[HSE06] strontium iridium oxide (SrIr2O6) (space group P-31m, No. 162) (remark: doubtful: it includes the strain energy of another functional's geometry): formation enthalpy = -1.20 eV per atom
[MACE-MPA-0 (machine-learned potential)] Sn3PbS2Se2 (space group C2/m): Hill shear modulus = 20.08 GPa, polycrystalline Young's modulus (Hill) = 53.00 GPa, highest Γ-point phonon frequency of the simulation cell = 188.7 cm^-1, E_mix (ref. Pb2SSe and Sn2SSe, both C2/m) = 2.585 meV/atom, Poisson's ratio (Voigt–Reuss–Hill average) = 0.320, speed of sound (longitudinal, polycrystalline) = 3.544 km/s
[r2SCAN] V2AlC (space group R-3m): formation enthalpy = -0.52 eV per atom; vs experimental value: V2AlC (P63/mmc): formation enthalpy -188 kJ/mol (give or take 0.037, at 298 K, from a reaction's equilibrium temperature)
[SevenNet-0 (machine-learned potential)] magnesium indium silicide (Mg9InSi2) (space group P4/mmm, No. 123): average volume per atom = 20.7 Å³/atom
[LDA] intermetallic CoAu3 (space group P4/mmm, No. 123) (remark: not the ground state): average volume per atom = 15.1 Å³/atom
[HSE06] VInAsF6 (space group P3, No. 143), constrained to the VInSbF6 lattice (remark: doubtful: it relaxed to a cell whose proportions differ from the given one's by over 8%): maximum atom-resolved spin moment = 2.383 μB
[PBEsol] Cd4SSeTe2 (space group R3m, No. 160), under biaxial strain of -1% in the (0001) plane: min. optical phonon freq. at Γ (imag. as negative) = 22.86 cm^-1
[SevenNet-l3i5 (machine-learned potential)] ZnAlPO (space group Pca21): Hill shear modulus = 32.74 GPa, polycrystalline Young's modulus (Hill) = 86.64 GPa, Poisson's ratio (Voigt–Reuss–Hill average) = 0.323, speed of sound (longitudinal, polycrystalline) = 5.832 km/s, shear sound speed (polycrystalline) = 2.981 km/s, θD from elastic constants = 397.1 K
[PBEsol] zinc-blende SiGe (space group F-43m) (remark: without LO-TO splitting): highest optical phonon frequency at Γ = 407 cm^-1; vs experimental value: Si0.5Ge0.5 (diamond-type random alloy, Fd-3m): highest zone-centre phonon 490 cm⁻¹ (film, 300 K, Raman scattering)
[HSE06] rubidium lithium scandium arsenide (RbLi2ScAs2) (space group P-3m1, No. 164): computed Eg (direct) = 1.597 eV
[optB88-vdW] stannite Cu2CdSiTe4 (space group I-42m): computed bandgap = 0.38 eV
[MACE-MPA-0 (machine-learned potential)] ZrGeO4 (space group C222_1, No. 20): average volume per atom = 26.4 Å³/atom; vs experimental value: ZrGeO4 (I41/a): volume 10.41 Å³/atom (diffraction)
[HSE06] Lu4Se5S (space group Pm): computed bandgap = 2.40 eV
[r2SCAN] intermetallic Au3Cu2Sn (space group R32, No. 155): density of electronic states g(E) within roughly 0.2 eV on either side of the Fermi level = 0.359 states/eV per atom, unscreened plasma energy averaged over polarisation directions = 5.704 eV, free-carrier plasma energy in the ab plane = 5.421 eV, Drude ħω_p (c-axis component) = 6.233 eV, orientation-averaged ρλ product = 13.13 10⁻¹⁶ Ω m², ab-plane ρ × λ = 14.66 10⁻¹⁶ Ω m²
[r2SCAN] Hg4S2SeTe (space group R3m): formation enthalpy = -0.20 eV per atom
[PBEsol] Ta3Sn (space group Pm-3n): average volume per atom = 18.2 Å³/atom; vs experimental value: volume 18.36 Å³/atom (diffraction)
[optB88-vdW] copper zirconium sulfide (Cu2ZrS3) (space group C2/m, No. 12): computed Eg (direct) = 0.664 eV
[r2SCAN] intermetallic Ti3PtZn2 (space group P-3m1, No. 164): mass per unit volume = 8.448 g/cm³, mean distance to the closest neighbouring atom = 2.667 Å, a = 4.451 Å, unit cell dimension c = 5.377 Å, mean first-shell distance at the Ti site = 2.862 Å
[r2SCAN+SOC] AlAgSeS (space group P3m1, No. 156): formation enthalpy = -0.73 eV per atom
[LDA+SOC] manganese gallium germanide (MnGaGe) (space group P4/nmm, No. 129), uniaxial strain ∥ [100]: -1.6%: magnetization M = 0.67 μB/atom; vs experimental value: unstrained MnGaGe (P4/nmm): net moment 0.553 μB/atom (at 4.2 K, from the saturation magnetisation)
[MACE-MPA-0 (machine-learned potential)] LaLu2In (space group P4/mmm): formation enthalpy = -0.22 eV per atom
[SCAN+rVV10] intermetallic Hf3Ru2Pd (space group P4/mmm, No. 123): density of electronic states g(E) within roughly 0.2 eV on either side of the Fermi level = 0.565 states/eV per atom
[r2SCAN] PdNi3Si4 (space group Amm2): density of electronic states g(E) within roughly 0.2 eV on either side of the Fermi level = 0.255 states/eV per atom
[HSE06] barium zirconium tin oxide (Ba3ZrSn2O9) (space group P-3m1, No. 164): computed bandgap = 4.49 eV